First-principles data

SnMg6SiNF in No. 216, -1.6% [111] uniaxial strain
functional: LDA+SOC
average volume per atom: 15.7 Å^3/atom

Co2USi2 in No. 69, +2% (001) biaxial strain
functional: PBEsol
average volume per atom: 14.1 Å^3/atom

C3S8 in P-1, at 1 GPa
functional: optB88-vdW
average volume per atom: 19.4 Å^3/atom
lab value: C3S8 (P-1) at ambient pressure: volume 20.98 Å³/atom (diffraction)

C20F14N4 in No. 2, 3 GPa
functional: PET-MAD-S 1.6+D3(BJ) (machine-learned potential)
average volume per atom: 10.7 Å^3/atom

LiNbIrAl in P-42m, +0.8% biaxial strain in the (100) plane
functional: HSE06
average volume per atom: 14.7 Å^3/atom

Co13Rh3 in No. 35
functional: PBEsol
average volume per atom: 11.0 Å^3/atom

AgC2N3 in No. 62, 8 GPa
functional: r2SCAN
average volume per atom: 11.5 Å^3/atom
lab value: AgC2N3 (Pnma) at ambient pressure: volume 14.53 Å³/atom (diffraction)

In6AsSb5 in Pmm2
functional: PBEsol
average volume per atom: 33.6 Å^3/atom

Ga2CaSe2Te2 in No. 66, +2.4% (001) biaxial strain
functional: r2SCAN
average volume per atom: 29.9 Å^3/atom

Mo2WTaSe8 in No. 44
functional: GFN1-xTB (tight binding)
average volume per atom: 19.1 Å^3/atom

NiMo4Ru in No. 156
functional: PBEsol
average volume per atom: 14.4 Å^3/atom

SnOs2Zr in No. 225
functional: optB86b-vdW
average volume per atom: 17.0 Å^3/atom